Calculations on O3-LiTiS2 with optB88-vdW (remark: doubtful) yield a largest spin moment on one atom of 0.314 μB.
With DFT-PBE, we obtain for SrBaRu2O6 (strontium barium ruthenium oxide) [Fm-3m] (-3% biaxial strain in the (001) plane) (remark: doubtful) a largest spin moment on one atom of 0.644 μB.
With WC, we obtain for a 2D form of MnCrO4 (manganese chromium oxide) (on the lattice of FeCrO4) (remark: doubtful) a largest spin moment on one atom of 2.750 μB.
With rev-vdW-DF2, we obtain for Mn4SeTe3 [P4mm] (+1% biaxial strain in the (001) plane) a largest spin moment on one atom of 3.607 μB, an energy relative to the unstrained cell of 0.666 meV/atom and a mean in-plane stress, positive in tension of 0.491 GPa.
In the lab, unstrained BaMnO3 (hexagonal, P63/mmc) shows an ordered moment of 3 μB (for Mn, 1.8 K). Calculations on BaMnO3 (barium manganese oxide) [R3m] (+1.5% biaxial strain in the (0001) plane) with DFT-PBEsol yield a largest spin moment on one atom of 2.532 μB, an energy relative to the unstrained cell of 4.230 meV/atom and a mean in-plane stress, positive in tension of 3.868 GPa.
Calculations on Sb2Ti2V2O11 [C2/m] with PBE+U yield a largest spin moment on one atom of 1.140 μB.
Calculations on RbV2O5 (rubidium vanadium oxide) [Pmmn] with DFT-PBE yield a largest spin moment on one atom of 0.612 μB.
With DFT (r2SCAN), we obtain for MnNi2V2O8 (manganese nickel vanadium oxide) [Cmce] a largest spin moment on one atom of 4.420 μB.
Experimentally, BiFeO3 (rhombohedrally distorted perovskite, R3c) at ambient pressure has an ordered moment of 4.11 μB (single crystal, for Fe). With DFT (r2SCAN), we obtain for tetragonal BiFeO3 (at 2 GPa) a largest spin moment on one atom of 3.924 μB.
Calculations on Ni3AuO4 (nickel gold oxide) [P4_2mc] with PBE+U yield a largest spin moment on one atom of 1.730 μB.
Experiment gives Li2MnO3 (C2/m) at ambient pressure an ordered moment of 2.296 μB (single crystal, for Mn, 10 K, single-crystal neutron diffraction). Calculations on monoclinic Li2MnO3 (at 6 GPa) with DFT (LDA) yield a largest spin moment on one atom of 2.491 μB.
Calculations on Heusler MnFe2Al with DFT-PBEsol (remark: not the ground state) yield a largest spin moment on one atom of 2.114 μB, a Poisson's ratio (Hill average) of 0.239, a longitudinal speed of sound in a polycrystal of 7.486 km/s, a transverse speed of sound in a polycrystal of 4.384 km/s and an elastic Debye temperature of 651.1 K.